First-principles data

LDA run on potassium thallium sulfide (KTlS) (P21/m), (100) slab, 5.6 Å thick film finished: ionization potential = 3.70 eV
PET-OMat-S (machine-learned potential) run on NbIr4Al5 (P4/mmm), Ge substituting for Al (site 3 of 3), 1 in 20 finished: substitutional energy = 2.35 eV
PET-OMat-S (machine-learned potential) run on Au3Cu (Pmmn) finished: mean atomic volume = 16.5 Å³ per atom; vs observed: Au3Cu (Pm-3m): volume 17.07 Å³/atom (diffraction)
N12 run on Rh-Ag compound RhAg8 (I4/mmm), (001) slab, 8.1 Å thick film finished: calculated energy gap = 0.00 eV
mBEEF run on cesium technetium bromide (Cs2TcBr6) (Fm-3m), (111) slab, 12.1 Å thick film finished: work function = 5.44 eV
MACE-MPA-0 (machine-learned potential) run on Co-Ga compound CoGa2 (I4/mmm) (remark: without LO-TO splitting) finished: ω_max(Γ) = 268 cm^-1
HISS+SOC run on Mg-La-Zn compound Mg2LaZn4 (I4/mmm), (100) slab, 10.4 Å thick film finished: calculated energy gap = 0.00 eV
r²SCAN run on AsSn2Te (R-3m), (11-20) slab, 8.4 Å thick film finished: DOS near EF (about ±0.2 eV) = 0.314 states/eV per atom
OFR2 run on V-Cr compound V3Cr5 (Im-3m), neutral vanadium antisite on the Cr site (next to 8 Cr), 32-atom host supercell, Cr-rich regime (remark: doubtful: it includes the strain energy of another functional's geometry) finished: formation enthalpy = -0.03 eV
r2SCAN+D4 run on cesium silver phosphide (Cs3Ag3P2) (R-3m), Cd at the Ag position, 1-in-12 replacement (remark: doubtful) finished: substitutional energy = 0.72 eV
r²SCAN run on magnesium copper vanadium oxide (MgCuVO4) (Cmcm), Ge at the vanadium position, 1-in-6 replacement finished: total magnetization of the cell = 0.998 μB, highest spin magnetic moment among all atomic sites = 0.232 μB
HSE run on strontium titanium tin oxide (Sr3Ti2SnO9) (P-3m1), Hf at the Ti position, 1-in-4 replacement finished: calculated largest spacing between adjacent energy levels near the Fermi level = 4.197 eV, calculated occupied-unoccupied gap = 4.197 eV
LDA+SOC run on LiNbO2 (P63/mmc), As substituting for Li, 1 in 8 finished: total magnetization of the cell = 1.992 μB, highest spin magnetic moment among all atomic sites = 0.639 μB, magnitude of the largest atomic orbital magnetic moment = 0.006 μB
r2SCAN+SOC run on Ti-Nb-Mo compound TiNb4Mo5 (P4/mmm), (110) slab, 9.0 Å thick film (remark: doubtful: it includes the strain energy of another functional's geometry) finished: γ_surf = 2.59 J/m²
r2SCAN+rVV10 run on niobium manganese phosphide (NbMn4P2) (P42/mnm) finished: DOS near EF (about ±0.4 eV) = 0.911 states/eV per atom
HSE run on Ba-Pt compound BaPt3 (R-3m), (11-20) slab, 4.5 Å thick film finished: DOS near EF (about ±0.2 eV) = 0.404 states/eV per atom
r²SCAN run on ordered Ge0.5Si0.5O2 (Cc) finished: effective mass of electrons = 0.51 m0
HSE run on bismuth vanadium oxide (Bi4V2O11) (P-1), W at the vanadium position, 1-in-4 replacement (remark: doubtful) finished: calculated largest spacing between adjacent energy levels near the Fermi level = 2.439 eV
MACE-MPA-0 (machine-learned potential) run on CV2 (P-3m1), Bi at the vanadium position, 1-in-18 replacement finished: substitutional energy = 4.73 eV
r²SCAN run on Ti-Ta-Sn compound Ti2TaSn (P4/mmm), (110) slab, 4.8 Å thick film finished: mean nearest-neighbour distance = 2.729 Å, slab thickness d between the centres of the outermost atoms = 3.146 Å, shortest interatomic distance = 2.659 Å
r²SCAN run on Cu2O3 (Fdd2), (110) surface, 14.9 Å film finished: ionization potential = 7.27 eV
PET-MAD-S 1.6 (machine-learned potential) run on silver cadmium aluminum sulfide (AgCd2AlS4) (I-42m), (100) slab, 5.7 Å thick film finished: γ_surf = 0.71 J/m²
r2SCAN+rVV10 run on Mo3Se2Te6Ti (P3m1), neutral vacancy on the Se sublattice (next to 3 Mo), 36-atom simulation cell finished: DOS near EF (about ±0.4 eV) = 0.346 states/eV per atom
BEEF-vdW run on magnesium palladium nickel oxide (MgPdNiO4) (Imma) finished: DOS near EF (about ±0.4 eV) = 0.319 states/eV per atom, spin polarization around the Fermi energy = 31.40 %, highest spin magnetic moment among all atomic sites = 1.481 μB
r²SCAN run on V5Pd (C2/m), Cr substituting for V (site 2 of 3), 1 in 20 finished: substitutional energy = 0.59 eV
HSE run on ordered LaNiGe0.5Si0.5 (P4mm) finished: DOS near EF (about ±0.4 eV) = 0.525 states/eV per atom
BEEF-vdW run on Zr-Pt-Ag compound ZrPt6Ag (P4/mmm), Zn at the Pt position (next to 4 Ag and 8 Pt), 16.7% Zn-doped finished: DOS near EF (about ±0.4 eV) = 0.435 states/eV per atom
HSE12s run on Mg2Sc2Ag3 (R-3m), (10-11) surface, 8.1 Å film finished: DOS near EF (about ±0.2 eV) = 0.541 states/eV per atom
SCAN run on Hf2V3Fe (R-3m), neutral Hf vacancy, 24-atom cell finished: DOS near EF (about ±0.4 eV) = 1.169 states/eV per atom
r2SCAN+rVV10 run on sodium cadmium arsenide (NaCdAs) (Pnma), (010) slab, 8.9 Å thick film (remark: doubtful: it includes the strain energy of another functional's geometry) finished: γ_surf = 0.65 J/m²
r2SCAN+SOC run on Hg2S3Se3Zn4 (P1), Bi at the S position (site 2 of 3), 1-in-6 replacement (remark: doubtful: it includes the strain energy of another functional's geometry) finished: substitutional energy = 2.57 eV
r²SCAN run on CsMgAgSe2 (C2/m), neutral Mg vacancy, 30-atom cell, from the pure elements finished: formation enthalpy = 4.21 eV